Task: estimate the PW91 result for CGe2NbSi2 [P3m1, trigonal].
Answer: average DOS within approximately ±0.2 eV of the Fermi level 0.395 states/eV per atom

Task: estimate the optB88-vdW result for AlCr2N3Ti2 [P6_3mc, hexagonal] (biaxially strained by -4.5% in the (0001) plane) (remark: doubtful: a reported test of magnetic order or of stability may not show what is said of it).
Answer: magnetization M 0.40 μB/atom

Task: estimate the DFT-PBE result for sodium ferrite [C2/m, monoclinic].
Answer: mean atomic volume 10.9 Å3/atom
When NaFeO2 (Pna21) is measured, the volume is 13.60 Å³/atom (diffraction).

Task: estimate the DFT-PBEsol result for Rb2TeBrF6 [Fm-3m].
Answer: theoretical band gap 0.00 eV

Q: What does PET-OMat-S (machine-learned potential) give for In3Al3P2As4 [Cm] (+1.6% biaxial strain in the (010) plane, other dimensions held)?
A: The ΔE vs. the undeformed cell is 5.699 meV atom⁻¹ and the average in-plane stress (σ_xx + σ_yy)/2 (tensile > 0) is 2.177 GPa.

Q: What does HSE06@PBE give for magnesium niobate [P-42_1m, tetragonal] ([110] axis strained uniaxially by +2.25%)?
A: The theoretical band gap is 4.41 eV.
Experiment gives unstrained MgNb2O6 (Pbcn) an optical gap of 4.2 eV (single crystal, 15 K, optical absorption edge).

Task: estimate the PET-OMAD-S (machine-learned potential) result for Li5PS4Cl2 [Amm2] (+1% biaxial strain in the (001) plane).
Answer: ΔE vs. the undeformed cell 0.727 meV atom⁻¹ and average in-plane stress (σ_xx + σ_yy)/2 (tensile > 0) 0.608 GPa

Q: What does bond-order (force field) give for gallium(III) arsenide (+3% [110] uniaxial strain, lateral dimensions fixed)?
A: The min. optical phonon freq. at Γ (imag. as negative) is 294.0 cm⁻¹.